Simulation summary

compound & symmetry & case & functional & remark & result & experiment \\
\hline
Zr2GeN & P63/mmc, #194 & O interstitial (O_{i}) & r2SCAN meta-GGA & - & interstitial oxygen binding energy 2.79 eV; partial atomic volume of a single added O atom 6.4 Å³; change in total magnetization of the cell upon insertion of one O atom 0.00 μ_B & - \\
Bi2TmO4I & P4/mmm, #123 & - & HSE06 hybrid DFT & 4f levels left out & computed smallest valence-to-conduction band separation at the same k-point 2.74 eV & - \\
ZrHf4N5 & I4/m, #87 & - & DFT (PBEsol) & - & average volume per atom 11 Å³ per atom & - \\
CoBa2F6 & I4/mmm, #139 & - & r2SCAN+U & - & incompressibility 67 GPa & - \\
K2CO3 & P63/mmc & - & r2SCAN meta-GGA & - & average volume per atom 16 Å³ per atom & K2CO3 (P21/c): volume = 15.71 Å³/atom (diffraction) \\
Sn2Ni3Sb & Cmcm, #63 & - & r2SCAN meta-GGA & - & formation energy per atom -0.2 eV per atom & - \\
Ba4Mo3O10 & I4/mmm & - & r2SCAN meta-GGA & - & computed bandgap 0.0 eV & - \\
TmPd6Bi & P4/mmm & - & r2SCAN meta-GGA & - & average volume per atom 17 Å³ per atom & - \\
CoHf2P & P21/m, #11 & - & DFT (PBEsol) & - & total magnetic moment per atom 0.0 μB/atom & - \\
Ti2ScN2 & C2/m, #12 & - & r2SCAN meta-GGA & - & mass per unit volume 4.62 g/cm3; E_hull (compound itself excluded from the hull) 54 meV atom⁻¹; E_coh 6.29 eV per atom; density of states at the Fermi energy 0.39 per eV per atom & - \\
SiSe2 & Fdd2, #43 & - & r2SCAN+rVV10 & - & incompressibility 23 GPa & - \\
Na3AsSe3 & P213, #198 & - & r2SCAN+rVV10 & - & average volume per atom 24 Å³ per atom & - \\
alpha-ZnCl2 & - & spin polarisation off & r2SCAN+rVV10 & - & mass per unit volume 3.14 g/cm3; E_coh 2.86 eV per atom & ZnCl2 (phase not stated): cohesive energy = 789.14 kJ/mol (atomisation enthalpy at 298 K); ZnCl2 (α, I-42d): density = 2.91 g/cm³ \\
delafossite CuInO2 & R-3m & - & r2SCAN meta-GGA & - & shear modulus 40 GPa; E 109 GPa & - \\
SnMgK2Te4 & I-42m, #121 & - & r2SCAN meta-GGA & - & average volume per atom 35 Å³ per atom & - \\
ZnCa5O6 & C2/m, #12 & - & an estimate of Ce³⁺'s light (r2SCAN+U ΔSCF and a learned potential's force constants, scaled to measurement) & - & predicted energy of the 5d–4f luminescence of Ce³⁺ 2.23 eV & - \\